Crystal, Space group, Case, Theory, Remark, Result, experimental value
Ga5ZnHf2, No. 65, -, DFT (PBEsol), without LO-TO splitting, maximum zone-center phonon frequency (no LO-TO splitting) 227 cm⁻¹, -
AuAgMg4Eu2, No. 38, -, DFT (PBEsol), -, density 6.075 g cm⁻³; avg. NN distance r_NN 2.892 Å; a-axis lattice constant 8.285 Å; unit-cell edge length b 4.376 Å; c lattice constant 10.65 Å; average distance d_avg from Au to the 9 nearest atoms 2.926 Å, -
Pb2BaTe3, No. 164, -, DFT (r2SCAN), without LO-TO splitting, maximum zone-center phonon frequency (no LO-TO splitting) 121 cm⁻¹, -
ZrTiGe, No. 25, -, TASK, -, electronic density of states near the Fermi level (within about 0.2 eV) 0.720 states/eV per atom, -
monoclinic ZrO2, No. 14, -, DFT (LDA), -, calculated smallest direct gap 3.518 eV, "smallest direct gap = 5.3 eV (monoclinic, electron energy loss spectroscopy)"
Zn2F3I, No. 8, -, rVV10, -, formation enthalpy -1.8 eV/atom, -
Ca2BaSeO6, No. 148, +1% biaxial strain parallel to (0001), r2SCAN+D4, -, calculated smallest direct gap 3.458 eV, -
Nb2Ge3, No. 139, -, DFT (LDA), -, atomic volume 16 Å^3/atom, -
Ba2TiS2Se2, I4/mmm, -, DFT (r2SCAN), -, atomic volume 27 Å^3/atom, -
VAlO4, No. 216, pressure: 4.5 GPa, DFT (PBEsol), without LO-TO splitting, maximum zone-center phonon frequency (no LO-TO splitting) 1099 cm⁻¹, -
Sr2Pd3Ge, R-3m, -, DFT (r2SCAN), -, atomic volume 20 Å^3/atom, -
W3Fe5, P4/mmm, -, DFT (r2SCAN), without LO-TO splitting, maximum zone-center phonon frequency (no LO-TO splitting) 311 cm⁻¹, -